Calculated properties

compound, space group, case, functional, remark, result, observed
YSi2TaO8, "I-4m2, no. 119", -, r²SCAN+D3(BJ), -, lowest optical phonon at the zone centre (negative if imaginary) 116.7 cm⁻¹; mean electronic relative permittivity 3.869; long-wavelength refractive index (mean over directions) 1.967; birefringence (extraordinary less ordinary index) 0.081, -
NiInGe, F-43m, -, GGA-PBEsol, -, volume 17.2 Å³/atom, -
NiAs-type BaO, P63/mmc, -, PBEsol+D3(BJ)+SOC, -, volume 19.3 Å³/atom, -
wurtzite-derived Zn2PN3, -, uniaxial strain ∥ [100]: -2%, r²SCAN+D3(BJ), -, calculated band gap 3.12 eV, "unstrained Zn2PN3 (Cmc21): band gap = 3.8 eV (powder, 295 K, diffuse reflectance)"
Ta3N5, Cmcm, +1.5% biaxial strain in the (010) plane, GGA-PBEsol, -, volume 12.9 Å³/atom, unstrained Ta3N5 (Cmcm): volume = 12.82 Å³/atom (diffraction)
ordered ZrS0.5Se0.5Te, "P3m1, no. 156", uniaxial strain ∥ [11-20]: +0.5%, r²SCAN+D3(BJ)-ATM, -, "density of states within about 0.2 eV of the Fermi level 0.113 states/eV per atom; energy relative to the unstrained cell 0.154 meV/atom; uniaxial stress, positive in tension 0.416 GPa", -
rock-salt InN, "Fm-3m, no. 225", -0.8% isotropic strain within the (110) plane, GGA-PBEsol, -, lowest optical phonon at the zone centre (negative if imaginary) 274.0 cm⁻¹, -
ordered Sr0.5Ca0.5Mg2PAs, "Cm, no. 8", -, MS1, -, calculated band gap 1.83 eV, -
ordered Ta0.5Nb0.5PO5, "Amm2, no. 38", -, HSE, -, lowest optical phonon at the zone centre (negative if imaginary) 47.76 cm⁻¹, -
KN3, "R-3m, no. 166", -, WC, -, calculated smallest direct gap 4.590 eV, -
TiNb2N3, "P6_3mc, no. 186", -, PBEsol+DMFT, -, largest lasting moment of a d shell in the paramagnet 0.126 μB; largest instantaneous moment of a d shell 1.664 μB; mass enhancement of the quasiparticles 1.108, -
CsSnF3, "R3c, no. 161", -, GW (G₀W₀@PBEsol), -, calculated smallest direct gap 6.243 eV, -
CsRbAuF6, "Cm, no. 8", +2% isotropic strain within the (010) plane, r²SCAN+SOC, "doubtful: the average over energy may be far from the value at the Fermi level itself, and can even change the other way", density of states within about 0.2 eV of the Fermi level 0.603 states/eV per atom, -
MgZn2Se2Te, Cm, -, GGA-PBEsol, -, lowest optical phonon at the zone centre (negative if imaginary) 57.50 cm⁻¹; mean lattice thermal conductivity at 300 K 8.829 W/(m K); mean lattice thermal conductivity at 300 K with a single isotope of each element 9.110 W/(m K), -
In3Al2P4Sb, R3m, -, SCAN+rVV10, -, density of states within about 0.2 eV of the Fermi level 0.052 states/eV per atom, -
Cd3ZnSeTe3, Pmm2, -, optB88-vdW, -, calculated smallest direct gap 0.498 eV, -